Simulation summary

CoNiPtSi3 (Pm) by r²SCAN => ρ 8.931 g cm⁻³, mean NN distance 2.328 Å, lattice parameter along the a axis 5.727 Å, lattice constant b 3.289 Å, c-axis length 7.858 Å, angle between the a and c axes of the conventional cell 94.25 °
orthorhombic Y2LuNi3In3 intermetallic (Amm2) by r²SCAN => ρ 8.174 g cm⁻³, mean NN distance 2.766 Å, lattice parameter along the a axis 3.736 Å, lattice constant b 12.81 Å, c-axis length 7.413 Å, mean separation ⟨d⟩ between yttrium and its 11 closest neighbors 3.091 Å
Ta2W3Al6 (Amm2) by r²SCAN => ρ 10.40 g cm⁻³, mean NN distance 2.617 Å, lattice parameter along the a axis 2.738 Å, lattice constant b 4.416 Å, c-axis length 28.39 Å, mean separation ⟨d⟩ between tantalum and its 13 closest neighbors 2.876 Å
orthorhombic cadmium actinium oxide (CdAc2O4) (Fmmm) by HSE06 => ρ 8.918 g cm⁻³, mean NN distance 2.228 Å, mean separation ⟨d⟩ between cadmium and its 4 closest neighbors 2.124 Å
orthorhombic hafnium molybdate (Pmn2_1) by r²SCAN => ρ 4.227 g cm⁻³, mean NN distance 1.783 Å, lattice parameter along the a axis 5.869 Å, lattice constant b 7.300 Å, c-axis length 9.140 Å, mean separation ⟨d⟩ between hafnium and its 6 closest neighbors 2.056 Å [expt.: a = 5.842, b = 7.282, c = 9.077 Å (295 K, time-of-flight neutron powder diffraction, on the paper's own axes)]
monoclinic CrCs4SeS3 (Cm) by HSE06 => ρ 3.627 g cm⁻³, mean NN distance 2.799 Å, lattice parameter along the a axis 10.07 Å, lattice constant b 10.02 Å, c-axis length 8.429 Å, angle between the a and c axes of the conventional cell 125.2 °
CuMgP2O7 (C2/c) by HSE06 => ρ 3.660 g cm⁻³, mean NN distance 1.604 Å, lattice parameter along the a axis 9.571 Å, lattice constant b 8.208 Å, c-axis length 6.660 Å, angle between the a and c axes of the conventional cell 114.8 °
TlLaInCuCl6 (R3) by PBEsol => ρ 4.330 g cm⁻³, mean NN distance 2.646 Å, lattice parameter along the a axis 7.330 Å, mean separation ⟨d⟩ between indium and its 6 closest neighbors 3.072 Å, mean separation ⟨d⟩ between copper and its 6 closest neighbors 2.540 Å
AgInSe2 (P21) by r²SCAN => ρ 5.592 g cm⁻³, mean NN distance 2.579 Å, lattice parameter along the a axis 7.390 Å, lattice constant b 7.047 Å, c-axis length 8.682 Å, angle between the a and c axes of the conventional cell 90.25 ° [expt.: AgInSe2 (chalcopyrite, I-42d): density 5.81 g/cm³ (X-ray)]
monoclinic ordered Cs0.5Rb0.5SnBi (Cm) by r²SCAN => ρ 5.665 g cm⁻³, mean NN distance 3.273 Å, lattice parameter along the a axis 29.14 Å, lattice constant b 4.601 Å, c-axis length 7.935 Å, angle between the a and c axes of the conventional cell 105.7 °
La2Cu2AlGa5 (Amm2) by r²SCAN => ρ 6.766 g cm⁻³, mean NN distance 2.588 Å, lattice parameter along the a axis 6.074 Å, lattice constant b 6.070 Å, c-axis length 10.39 Å, mean separation ⟨d⟩ between gallium and its 4 closest neighbors 2.570 Å
monoclinic Ge6As4SbP (Cm) by HSE06+D3 => ρ 5.052 g cm⁻³, mean NN distance 2.436 Å, lattice parameter along the a axis 16.25 Å, lattice constant b 3.799 Å, c-axis length 9.743 Å, angle between the a and c axes of the conventional cell 104.0 °
monoclinic Na4H4Cl5F3 (Cm) by HSE06 => ρ 1.868 g cm⁻³, mean NN distance 1.652 Å, lattice parameter along the a axis 10.82 Å, lattice constant b 8.046 Å, c-axis length 8.542 Å, angle between the a and c axes of the conventional cell 127.9 °
tetragonal Al2Te2Se (I4_1md) by r²SCAN => ρ 3.691 g cm⁻³, mean NN distance 2.469 Å, lattice parameter along the a axis 7.558 Å, c-axis length 12.23 Å, mean separation ⟨d⟩ between tellurium and its 3 closest neighbors 2.667 Å
monoclinic Ga4In3P2As5 (Cm) by HSE06 => ρ 5.144 g cm⁻³, mean NN distance 2.456 Å, lattice parameter along the a axis 17.92 Å, lattice constant b 4.100 Å, c-axis length 10.05 Å, angle between the a and c axes of the conventional cell 112.1 °
monoclinic Zn4Ir2Ru2ScMg3 (Cm) by r²SCAN => ρ 8.942 g cm⁻³, mean NN distance 2.643 Å, lattice parameter along the a axis 6.362 Å, lattice constant b 8.555 Å, c-axis length 6.780 Å, angle between the a and c axes of the conventional cell 103.6 °